Calculated properties

| Compound | Symmetry | Case | Functional | Remark | Result | measured |
|---|---|---|---|---|---|---|
| FeGe2Ni | Pmc21 | - | PET-OMat-S (machine-learned potential) | - | lowest q = 0 optical phonon frequency ν_opt (minus sign if imaginary) 110.7 cm^-1 | - |
| GeSi2 | I-4m2 | [001] axis strained by +2%, remaining dimensions unchanged | DFT (PBE) | - | lowest q = 0 optical phonon frequency ν_opt (minus sign if imaginary) 100.3 cm^-1 | - |
| Ba2GaO6Ta | P4/mmm | - | MACE-MPA-0 (machine-learned potential) | - | lowest q = 0 optical phonon frequency ν_opt (minus sign if imaginary) 27.22 cm^-1 | - |
| YPt2InBi | P4/nmm | - | PET-MAD-S 1.6 (machine-learned potential) | doubtful: it relaxed to a cell whose proportions differ from the given one's by over 8% | lowest q = 0 optical phonon frequency ν_opt (minus sign if imaginary) -36.14 cm^-1 | - |
| PtSiTi | Pnma | ε_biax = +1% in the (010) plane | DFT (PBEsol) | - | lowest q = 0 optical phonon frequency ν_opt (minus sign if imaginary) 77.11 cm^-1 | - |
| BaPtSb | P-6m2 | - | PET-MAD-S 1.6 (machine-learned potential) | - | lowest q = 0 optical phonon frequency ν_opt (minus sign if imaginary) 51.59 cm^-1 | - |
| GaSn | I-4m2 | - | DFT (r2SCAN) | - | lowest q = 0 optical phonon frequency ν_opt (minus sign if imaginary) 33.80 cm^-1 | - |
| NaS3V | R3c | - | SevenNet-0+D3(BJ) (machine-learned potential) | - | lowest q = 0 optical phonon frequency ν_opt (minus sign if imaginary) 75.25 cm^-1 | - |
| O6PbSrZr2 | I-42m | - | MACE-MPA-0 (machine-learned potential) | - | lowest q = 0 optical phonon frequency ν_opt (minus sign if imaginary) -91.69 cm^-1 | - |
| Li2NbBiO6 | R-3 | - | SevenNet-0 (machine-learned potential) | - | lowest q = 0 optical phonon frequency ν_opt (minus sign if imaginary) 79.61 cm^-1 | - |
| ordered InSe0.5S0.5 | P63mc | - | PBEsol+D3 | - | lowest q = 0 optical phonon frequency ν_opt (minus sign if imaginary) 23.76 cm^-1 | - |
| GeSSe | - | two-dimensional (2D) nanosheet, uniaxial strain ε_yy = +1.2%, y in-plane and ⊥ shortest lattice vector | DFT (PBE) | - | lowest q = 0 optical phonon frequency ν_opt (minus sign if imaginary) 125.6 cm^-1 | - |
| N2Rb | I4/mmm | - | DFT (r2SCAN) | - | lowest q = 0 optical phonon frequency ν_opt (minus sign if imaginary) 172.8 cm^-1 | - |
| 4H-S2Sn | - | ε_biax = -1.6% in the (0001) plane | PBE+D3(BJ) | - | lowest q = 0 optical phonon frequency ν_opt (minus sign if imaginary) 28.14 cm^-1; direction-averaged optical dielectric constant 7.812 | unstrained S2Sn (P-3m1): electronic permittivity = 7.6 (in the basal plane) |
| ordered Ta0.5Nb0.5C | P4/mmm | - | DFT (PBE) | - | lowest q = 0 optical phonon frequency ν_opt (minus sign if imaginary) 174.5 cm^-1 | - |
| ordered Mg0.5Zn0.5O | P-3m1 | +2.4% [11-20] uniaxial strain | DFT (PBEsol) | - | lowest q = 0 optical phonon frequency ν_opt (minus sign if imaginary) 76.78 cm^-1 | - |
| cubic O3SrTi | - | ε_biax = +1.5% in the (001) plane | r2SCAN+D3(BJ) | - | lowest q = 0 optical phonon frequency ν_opt (minus sign if imaginary) -165.8 cm^-1; direction-averaged optical dielectric constant 5.656 | unstrained O3SrTi (perovskite, Pm-3m): electronic permittivity = 5.2 |
| AsIMg2 | R3m | ε_biax = -3% in the (0001) plane | PET-OMAD-S (machine-learned potential) | - | lowest q = 0 optical phonon frequency ν_opt (minus sign if imaginary) 35.05 cm^-1 | - |
| GeTe | - | two-dimensional (2D) nanosheet, ε_biax = +1% in plane | PET-MAD-S 1.6 (machine-learned potential) | - | lowest q = 0 optical phonon frequency ν_opt (minus sign if imaginary) 59.85 cm^-1 | - |
| GaSe | - | sheet | LAK | - | lowest q = 0 optical phonon frequency ν_opt (minus sign if imaginary) 100.5 cm^-1 | - |
| β-N4Si3 | - | +0.5% [0001] uniaxial strain | DFT (PBE) | - | lowest q = 0 optical phonon frequency ν_opt (minus sign if imaginary) 175.8 cm^-1; direction-averaged optical dielectric constant 4.273; mean long-wavelength refractive index 2.067; extraordinary minus ordinary refractive index 0.025 | N4Si3 (β, P63/m): refractive index = 2.05 (at 589 nm, least principal value, depends strongly on additives or impurities); unstrained N4Si3 (P63/m): electronic permittivity = 4 |
| AlCu2InO4 | P-3m1 | - | DFT (r2SCAN) | - | lowest q = 0 optical phonon frequency ν_opt (minus sign if imaginary) 52.36 cm^-1 | - |
| CGePbSn | R3m | - | DFT (LDA) | - | lowest q = 0 optical phonon frequency ν_opt (minus sign if imaginary) 54.06 cm^-1 | - |
| Ag2BaO2 | I41/amd | in the SrAg2O2 lattice | DFT (r2SCAN) | - | lowest q = 0 optical phonon frequency ν_opt (minus sign if imaginary) 23.47 cm^-1 | - |